Formula & Space group & Case & Theory & Cell volume per atom [Å3/atom] & observed \\
\hline
CaCdHf$_{2}$O$_{6}$ & Imm2 & - & r²SCAN & 12.7 & - \\
ordered PbSnTe$_{0.5}$SSe$_{0.5}$ & Cm & - & HSE06 & 28.5 & - \\
AlB$_{4}$N$_{4}$P & R3m & - & PET-MAD-S 1.6 (machine-learned potential) & 7.9 & - \\
RhRuTi$_{2}$ & Fm$\bar{3}$m & - & r²SCAN & 14.6 & - \\
GaS & Pnnm & +2% uniaxial strain along [100] & SevenNet-l3i5 (machine-learned potential) & 23.9 & unstrained GaS (P63/mmc): volume = 21.57 Å³/atom (diffraction) \\
ordered HgSe$_{0.75}$Te$_{0.25}$ & Amm2 & - & HSE06 & 30.9 & - \\
ZrMnCoGe & F-43m & - & r²SCAN & 13.5 & - \\
LiNa2BiCl6 & R3 & - & SevenNet-0+D3(BJ) (machine-learned potential) & 24.6 & - \\
MnNa$_{2}$SSnTe$_{3}$ & Cm & - & PET-OMat-S (machine-learned potential) & 32.0 & - \\
chalcopyrite CdGeP$_{2}$ & I$\bar{4}$2d & -3% biaxial strain in the (110) plane & HSE06 & 21.7 & unstrained CdGeP2 (I-42d): volume = 22.15 Å³/atom (diffraction) \\
ordered LiAl$_{0.5}$Ga$_{0.5}$I$_{4}$ & C2 & - & PBEsol & 39.0 & - \\
Al$_{4}$N$_{2}$PSb & Pm & +1% uniaxial strain along [001] & r²SCAN & 16.3 & - \\